DFT results

At the r2SCAN+D3(BJ) level, Bi3SbTe4Br4 (space group Cm) shows a theoretical density of 6.124 g/cm3, a nearest-neighbor distance averaged over all atoms of 2.992 Å, a length of lattice vector a of 14.51 Å, a unit-cell parameter b of 8.521 Å, a c-axis length of 8.323 Å and an angle β between the conventional lattice vectors a and c of 123.7 deg.

At the r2SCAN level, LaSc2InN4 (space group P4/mmm) shows a theoretical density of 5.977 g/cm3, a nearest-neighbor distance averaged over all atoms of 2.393 Å, a length of lattice vector a of 4.787 Å, a c-axis length of 4.846 Å and a mean bond length between the La site and its 6 nearest neighbours of 2.403 Å.

At the r2SCAN level, HfSi2GeO8 (space group Cmm2) shows a theoretical density of 6.463 g/cm3, a nearest-neighbor distance averaged over all atoms of 1.816 Å, a length of lattice vector a of 6.114 Å, a unit-cell parameter b of 6.326 Å, a c-axis length of 5.784 Å and a mean bond length between the Si site and its 6 nearest neighbours of 1.814 Å.

According to r2SCAN, ordered PtSe0.25S0.75 (space group I-42m) has a theoretical density of 10.23 g/cm3, a nearest-neighbor distance averaged over all atoms of 2.335 Å, a length of lattice vector a of 5.003 Å, a c-axis length of 12.40 Å, a S–neighbour distance averaged over the 4 closest atoms of 2.336 Å and a Se–neighbour distance averaged over the 4 closest atoms of 2.398 Å.

At the r2SCAN level, Cs2KYNb2O8 (space group P3m1) shows a theoretical density of 4.288 g/cm3, a nearest-neighbor distance averaged over all atoms of 2.097 Å, a length of lattice vector a of 6.247 Å, a c-axis length of 8.107 Å, an average K nearest-neighbor distance of 2.650 Å and an average Cs nearest-neighbor distance of 3.020 Å.

According to r2SCAN, Hf2V3Ni (space group R-3m) has a theoretical density of 10.15 g/cm3, a nearest-neighbor distance averaged over all atoms of 2.666 Å, a length of lattice vector a of 5.019 Å, a c-axis length of 12.80 Å and a mean bond length between the Hf site and its 16 nearest neighbours of 3.016 Å.

According to r2SCAN, HgCrF6 (space group R-3) has a theoretical density of 5.630 g/cm3, a nearest-neighbor distance averaged over all atoms of 1.886 Å, a length of lattice vector a of 5.125 Å, a c-axis length of 14.26 Å and a mean bond length between the Hg site and its 6 nearest neighbours of 2.305 Å. Experimentally, HgCrF6 (R-3) has a = 5.128, c = 14.265 Å (diffraction).

According to r2SCAN, SrNiAgZn (space group R3m) has a theoretical density of 6.139 g/cm3, a nearest-neighbor distance averaged over all atoms of 2.675 Å, a length of lattice vector a of 4.320 Å, a c-axis length of 16.04 Å and a mean bond length between the Ag site and its 6 nearest neighbours of 2.626 Å.

According to r2SCAN+rVV10, SnCdTe2 (space group P3m1) has a theoretical density of 5.488 g/cm3, a nearest-neighbor distance averaged over all atoms of 2.837 Å, a length of lattice vector a of 4.483 Å, a c-axis length of 16.91 Å and a mean bond length between the Cd site and its 4 nearest neighbours of 2.773 Å.

At the r2SCAN level, AgAlTe2 (space group P-4m2) shows a theoretical density of 5.280 g/cm3, a nearest-neighbor distance averaged over all atoms of 2.685 Å, a length of lattice vector a of 4.323 Å, a c-axis length of 6.564 Å and a mean bond length between the Te site and its 4 nearest neighbours of 2.715 Å.

According to rVV10, BiSb3Se6 (space group Pm) has a theoretical density of 6.071 g/cm3, a nearest-neighbor distance averaged over all atoms of 2.863 Å, a length of lattice vector a of 7.207 Å, a unit-cell parameter b of 4.153 Å, a c-axis length of 9.874 Å and an angle β between the conventional lattice vectors a and c of 104.1 deg.

According to r2SCAN, BaMg2Pt (space group R3m) has a theoretical density of 5.569 g/cm3, a nearest-neighbor distance averaged over all atoms of 2.882 Å, a length of lattice vector a of 4.713 Å, a c-axis length of 17.72 Å and a mean bond length between the Pt site and its 7 nearest neighbours of 2.843 Å.

According to r2SCAN, Zn4CdS3Se2 (space group I4mm) has a theoretical density of 5.366 g/cm3, a nearest-neighbor distance averaged over all atoms of 2.408 Å, a length of lattice vector a of 3.554 Å, a c-axis length of 30.78 Å and a mean bond length between the Zn site and its 6 nearest neighbours of 2.693 Å.

According to r2SCAN, K2InH5 (space group P4/mmm) has a theoretical density of 2.313 g/cm3, a nearest-neighbor distance averaged over all atoms of 2.173 Å, a length of lattice vector a of 6.031 Å, a c-axis length of 3.908 Å and a mean bond length between the In site and its 6 nearest neighbours of 1.935 Å.

At the r2SCAN level, InAl4SbAs4 (space group R3m) shows a theoretical density of 4.242 g/cm3, a nearest-neighbor distance averaged over all atoms of 2.494 Å, a length of lattice vector a of 4.144 Å, a c-axis length of 50.87 Å and a mean bond length between the Sb site and its 4 nearest neighbours of 2.614 Å.

At the r2SCAN level, MgAl2O4 (space group R3m) shows a theoretical density of 3.597 g/cm3, a nearest-neighbor distance averaged over all atoms of 1.862 Å, a length of lattice vector a of 5.689 Å, a c-axis length of 14.06 Å and a smallest separation between any aluminum atom and another atom of 1.816 Å. As measured, MgAl2O4 (spinel, Fd-3m) has a density of 3.58 g/cm³.